crystal  symmetry  system  theory  remark  result  expt.
GaAlBi2  P-4m2  neutral Al vacancy, 32-atom cell  GGA-PBE  -  average outward displacement of the defect's nearest neighbors -0.388 Å; largest atomic shift in the host crystal 0.389 Å  -
Sr$_2$Pd$_3$AuGe$_4$  C222, no. 21  -  r²SCAN  -  ρ 8.050 g/cm³; ⟨d$_{NN}$⟩ 2.697 Å; lattice constant a 6.281 Å; b-axis length 10.27 Å; c-axis lattice parameter 6.281 Å; mean bond length at the Pd site for 4-fold coordination 2.538 Å  -
NiAg$_2$Al$_5$  Pmm2, no. 25  -  GGA-PBEsol  without LO-TO splitting  highest phonon wavenumber at q = 0 (without LO–TO splitting) 340 cm-1  -
WMoO$_6$  Pmn2$_1$, no. 31  2D sheet, 1L  GGA-PBE  -  calculated minimum vertical band gap 2.105 eV  -
B2 AlNi  Pm-3m  (110) surface, 16.4 Å film  r²SCAN  -  workfunction 4.87 eV  work function 4.8 eV (single crystal, (110) face)
TiTa$_3$Al$_2$C$_2$  P3m1, no. 156  neutral Ta vacancy (VTa) (site 2 of 3), 32-atom simulation cell, with respect to the elemental phases  SevenNet-0 (machine-learned potential)  -  energy of formation 3.54 eV  -
CaC2-type SrC$_2$  -  La dopant on a Sr site (LaSr), 1-in-8 replacement  r²SCAN  -  energy of substitution -0.28 eV  -
Ge$_2$Sb$_2$Se$_2$Te$_3$  Cm, no. 8  -  LDA  -  E$_f$ -0.11 eV/atom  -
V$_2$SnPtS$_4$Se$_4$  -  2D sheet  PW91  -  magnetization M 0.17 μB/atom  -
NbWCN  Pmm2, no. 25  neutral C vacancy (VC), 32-atom simulation cell, with respect to the elemental phases  MACE-MPA-0 (machine-learned potential)  -  energy of formation 1.21 eV  -
low quartz (SiO$_2$)  -  (0001) slab, thickness t = 9.1 Å  HSE  -  electron affinity 4.06 eV  SiO2 (amorphous): electron affinity 0.9 eV (298 K)
RuNiAl2  P4mm  -  GGA-PBEsol  -  N(E) within ~0.4 eV of E$_F$ 0.466 states/eV per atom  -
In6PAs5  C222  neutral P-on-In antisite (next to 3 As and 1 P), 24-atom cell, from the pure elements  LDA  doubtful  energy of formation 2.02 eV  -
Ni$_3$SO$_6$  R3, no. 146  neutral Ni vacancy (VNi) (site 1 of 3), 40-atom simulation cell, with respect to the elemental phases  GGA-PBE  -  energy of formation 1.21 eV  -
NbCl$_4$  C2/m, no. 12  -  PBE+D3(BJ)  -  electron band mass 2.19 m_e  -
epsilon-MoO$_3$  -  H dopant on an O site (HO) (site 2 of 3), 1-in-24 replacement  r2SCAN+rVV10  -  lattice constant a 3.741 Å; b-axis length 3.705 Å; c-axis lattice parameter 7.319 Å; mean distance between the dopant and its 2 nearest neighbours 1.924 Å; relative change in volume per atom -0.317 %  -
SnPbSi$_4$Ge$_6$  C222, no. 21  -  GGA-PBE  -  volume per atom 24.8 Å3/atom  -
(10-10) NiAs-type PtPb surface  -  thickness t = 3.7 Å  GGA-PBEsol  -  workfunction 4.19 eV  -
sulvanite-type Cu$_3$TaSe$_4$  -  -  LDA  doubtful: it includes the strain energy of another functional's geometry  E$_f$ -0.42 eV/atom  -
SnSSe  Cm  sheet, 1 layer  HSE06@PBE  doubtful  ionisation energy 6.53 eV  -
BiTeCl  P63mc  -  SevenNet-l3i5+D3(BJ) (machine-learned potential)  -  volume per atom 32.3 Å3/atom  -
rock-salt TiN  Fm-3m  (001) surface, 6.3 Å film  GGA-PBE  -  workfunction 2.84 eV  TiN (Fm-3m): work function 4.7 eV
InGa$_5$N$_6$  P3m1, no. 156  C dopant on a N site (CN) (site 1 of 6), 1-in-18 replacement  GGA-PBE  doubtful  energy of substitution 3.14 eV  -
MgCd$_4$Te$_5$  I-4m2, no. 119  -  r²SCAN  doubtful: it includes the strain energy of another functional's geometry  E$_f$ -0.66 eV/atom  -
PbHgTe2  R3m  sheet, 1 layer  r2SCAN+D3(BJ)  -  ⟨d$_{NN}$⟩ 2.889 Å; height difference Δz between the highest and lowest atoms 5.367 Å; lattice constant a 4.550 Å  -
bcc Ag  -  -  vdW-DF-cx  -  N(E) within ~0.4 eV of E$_F$ 0.271 states/eV per atom  -
AlBN₂  Pmc2₁  Zn on the B site, substituted fraction x = 1/16  SevenNet-l3i5 (machine-learned potential)  -  energy of substitution 2.20 eV  -
AlN  F-43m  (110) surface, 9.3 Å film  GGA-PBEsol  -  surface energy γ 2.42 J/m²  -
Mo$_3$CrN$_4$  P-3m1, no. 164  -  GGA-PBE  doubtful; without LO-TO splitting  highest phonon wavenumber at q = 0 (without LO–TO splitting) 596 cm-1  -
TiSn$_2$S$_3$Se$_3$  -  2D sheet  r²SCAN  doubtful  ionisation energy 6.25 eV  -
(110) KHS surface  P2$_1$/m, no. 11  thickness t = 9.5 Å  PBE+D3  -  calculated bandgap energy 3.23 eV  -
Mn$_3$Fe$_4$  R-3m, no. 166  -  GGA-PBEsol  -  magnetization M 1.59 μB/atom  -